First-principles data

When Nb4Ge3 (space group I222) is calculated with DFT-r2SCAN, the mean atomic volume is 16.7 Å³/atom.

When Si2Sb2Te (space group P-3) is calculated with r2SCAN+rVV10, the mean atomic volume is 29.0 Å³/atom.

We ran DFT-r2SCAN on Ti4YN5 (space group R-3m) and found that its mean atomic volume is 10.3 Å³/atom.

When Mg3O2(SeO3) (space group P-1) is calculated with r2SCAN+rVV10, the mean atomic volume is 10.5 Å³/atom.

We ran DFT-PBEsol on WVSi2 (space group Pm) and found that its mean atomic volume is 13.5 Å³/atom.

When Mn3TiSc2Si3 (space group Amm2) is calculated with DFT-r2SCAN, the mean atomic volume is 15.7 Å³/atom.

We ran r2SCAN+U+rVV10 on V2OCl4 (space group P-1) and found that its mean atomic volume is 20.5 Å³/atom.

When ZrScAg3Te5 (space group Pnma) is calculated with r2SCAN+rVV10, the mean atomic volume is 26.2 Å³/atom.

When BiAl5P4 (space group P2_1) is calculated with DFT-r2SCAN, the mean atomic volume is 22.4 Å³/atom.

When BeNa2O2 (space group Fmmm) is calculated with DFT-r2SCAN, the mean atomic volume is 10.7 Å³/atom. Measurements on BeNa2O2 (P21) find a volume of 11.89 Å³/atom (diffraction).

When Hf2CoLaN4 (space group Immm) is calculated with DFT-r2SCAN, the mean atomic volume is 12.2 Å³/atom.

When Ga2IrO5 (space group R-3m) is calculated with DFT-r2SCAN, the mean atomic volume is 12.8 Å³/atom.

When Nb2Zn2Te5 (space group P1) is calculated with r2SCAN+rVV10, the mean atomic volume is 26.6 Å³/atom.

When WSr2O4S (space group P-1) is calculated with DFT-r2SCAN, the mean atomic volume is 18.7 Å³/atom.

When LiAl(CO3)2·10H2O (space group P-1) is calculated with r2SCAN+rVV10, the mean atomic volume is 7.5 Å³/atom.

We ran DFT-r2SCAN on UAgSmO5 (space group P2_1/c) and found that its mean atomic volume is 15.0 Å³/atom.